First-principles data

| Formula | Space group | Case | observed | Method | Remark | Result |
|---|---|---|---|---|---|---|
| zinc-blende BeS | F-43m, No. 216 | -0.5% biaxial strain parallel to (111) | unstrained BeS (cubic, F-43m): density = 2.36 g/cm³ (298 K); unstrained BeS (sphalerite, F-43m): a = 4.86 Å (powder) | DFT-r2SCAN | - | lattice constant a 4.860 Å; density 2.377 g/cm³; mean distance to the nearest neighbour 2.102 Å; shortest distance from S to its first shell of neighbours 2.102 Å; longest distance from S to its first shell of neighbours 2.110 Å; strain normal to the (111) plane 0.185 % |
| Ti5Pd | Cmmm, No. 65 | ε_[100] = +2%, uniaxial | - | DFT-HSE06 | - | volume 17 Å³ per atom |
| InGa2P3 | Pmm2 | - | - | DFT-PBEsol | - | formation energy -0.3 eV per atom |
| Ta2NbC3 | Immm, No. 71 | - | - | MACE-MPA-0 (machine-learned potential) | - | volume 11 Å³ per atom |
| Sn2PbSi5 | P-42m, No. 111 | - | - | DFT-HSE06 | - | formation energy 0.2 eV per atom |
| InFeB2O6 | R-3, No. 148 | ε_[11-20] = +2%, uniaxial | - | MACE-MPA-0 (machine-learned potential) | not the ground state | volume 10 Å³ per atom |
| NaCl-type HgS | - | - | HgS (F-43m): volume = 25.05 Å³/atom (diffraction) | PET-MAD-S 1.6 (machine-learned potential) | - | volume 21 Å³ per atom |
| Mg2CdZnO4 | P-4m2, No. 115 | ε_[001] = +1%, uniaxial | - | DFT-r2SCAN | - | static dielectric constant 8 |
| ScLuTe3 | Cmc2_1, No. 36 | - | - | r2SCAN+D3(BJ) | doubtful | mean electron effective mass 0.63 electron masses |
| Li5NBr2 | Immm | at 12 GPa | - | TASK | - | calculated band gap 3.4 eV |
| MnPd5 | P-62m | - | - | DFT-PBEsol | not the ground state | elastic constant C13 132.7 GPa; elastic constant C33 293.1 GPa; elastic constant C44 49.37 GPa; largest spin moment on one atom 3.956 μB; Poisson's ratio (Hill average) 0.370; longitudinal speed of sound in a polycrystal 4.759 km/s |
| Au2CdGeSe2Te2 | Fmm2, No. 42 | - | - | DFT-HSE06 | doubtful: it includes the strain energy of another functional's geometry | formation energy -0.2 eV per atom |